| Crystal | Symmetry | Case | Functional | Result | observed |
|---|---|---|---|---|---|
| HfPdSi | No. 62 | - | GGA-PBEsol | lattice constant a 6.523 angstrom; cell parameter along the b axis 3.848 angstrom; cell length c 7.521 angstrom; density 11.01 g/cm^3; average nearest-neighbor distance 2.547 angstrom | a = 6.57, b = 3.874, c = 7.565 Å (diffraction, on the paper's own axes) |
| Hf<sub>2</sub>Ge | No. 140 | - | GGA-PBEsol | lattice constant a 6.545 angstrom; cell length c 5.262 angstrom; density 12.66 g/cm^3; average nearest-neighbor distance 2.745 angstrom | a = 6.596, c = 5.291 Å (polycrystal, X-ray powder diffraction) |
| 2H-AgInO<sub>2</sub> | No. 194 | - | GGA-PBEsol | lattice constant a 3.286 angstrom; cell length c 12.54 angstrom; density 7.213 g/cm^3; average nearest-neighbor distance 2.090 angstrom | - |
| cubic BaF<sub>2</sub> | No. 225 | ε<sub>biax</sub> = -2% in the (111) plane | GGA-PBEsol | lattice constant a 6.122 angstrom; density 5.081 g/cm^3; average nearest-neighbor distance 2.638 angstrom; min. F–1NN distance 2.638 angstrom; distance from F to its farthest first-shell neighbor 2.689 angstrom; lattice strain perpendicular to the (111) planes 1.925 % | unstrained BaF2 (Fm-3m): a = 6.2 Å; unstrained BaF2 (cubic, Fm-3m): density 4.83 g/cm³ (298 K) |